Simulation summary

Calculations on AgGaCr4S8 (F-43m) with r2SCAN (remark: with most of the surface rearranged) yield an elongation of the equilibrium crystal habit of 1, a degree of flatness of the equilibrium particle shape of 1, a weighted surface energy of the Wulff shape of 0.70 J m-2, an energy of formation for a particle 5 nanometres in size of -0.853 eV per atom and a Wadell sphericity of the Wulff polyhedron of 0.937. With an estimate of Ce³⁺'s light (r²SCAN+U ΔSCF and a learned potential's force constants), we obtain for CaLaGa3O7 (Cmm2) a predicted Stokes shift ΔS of the Ce³⁺ activator of 0.35 eV and an est. emission FWHM per band (Ce³⁺ doublet, 300 K) of 241 meV. With r2SCAN, we obtain for a (112) slab of SmZn12 (I4/mmm) a surface energy σ of 1.1 J m-2. Calculations on ScRuSi (P-62m) with PBEsol yield a volume per atom of 15 Å³/atom. With r2SCAN, we obtain for a neutral O vacancy defect in LiNbO3-type zinc metastannate (μ_O at the O-rich limit) an energy of formation of 4.3 eV. With r²SCAN+U, we obtain for γ-Fe2WO6 a formation energy per atom of -1.9 eV per atom. Calculations on the (201) surface of Ge2IrSi21O48 (C2) with r2SCAN (remark: may be polar) yield a surface energy σ of 1.3 J m-2. Calculations on Mg17GaAl11 (Cm) with MS2 yield a formation energy per atom of 0.0 eV per atom. With r²SCAN+DMFT at 600 K, we obtain for cubic perovskite strontium ferrate(IV) (double counting: following, kelvin: 600) a percentage of magnetic-ion-derived states at the poorer edge of the DMFT gap Eg, reported as 0 if Eg is zero or set by a wide band of 0.00 %. With r2SCAN, we obtain for Cu3GeS4 (I-42m) a bulk modulus B0 of 87 GPa. With r2SCAN, we obtain for CdZn2Se3 (Cc) a mass density of 5.40 g/cm3, an energy relative to competing phases of 8 meV atom⁻¹ and an E_coh per atom of 2.75 eV per atom. Calculations on BaSrO2 (R-3m) with G₀W₀@r²SCAN (with r²SCAN's spin-orbit coupling added) yield a computed smallest direct gap from G0W0 with spin-orbit coupling of 4.58 eV and a computed offset of the smallest direct gap above the band gap in G0W0 with SOC of 0.00 eV. With r²SCANh, we obtain for Li15AgTa16O48 (P-1) a volume per atom of 11 Å³/atom. With r2SCAN, we obtain for YSbSe3 (P2_1/m) a mass density of 5.04 g/cm3, an energy relative to competing phases of 29 meV atom⁻¹ and an E_coh per atom of 4.06 eV per atom. Calculations on Ge2Te3 (C2/m) with HSE06 yield a computed band gap of 1.2 eV. Calculations on TiNbN2 (P4/mmm) with r²SCAN+rVV10 yield a formation energy per atom of -1.6 eV per atom.